Q: What does PBE give for open-framework Si (Si24) [Cmcm] (-2.4% uniaxial strain along [010])?
A: The electron band mass is 0.32 m_0.
In the lab, unstrained Si (phase not stated) shows an electron mass of 0.19 m_e (smallest effective mass).

Q: What does vdW-DF-cx give for bismoclite (BiOCl) (remark: doubtful: it relaxed to a cell whose proportions differ from the given one's by over 8%)?
A: The cell volume per atom is 19 A^3/atom.
As measured, it has a volume of 18.59 Å³/atom (diffraction).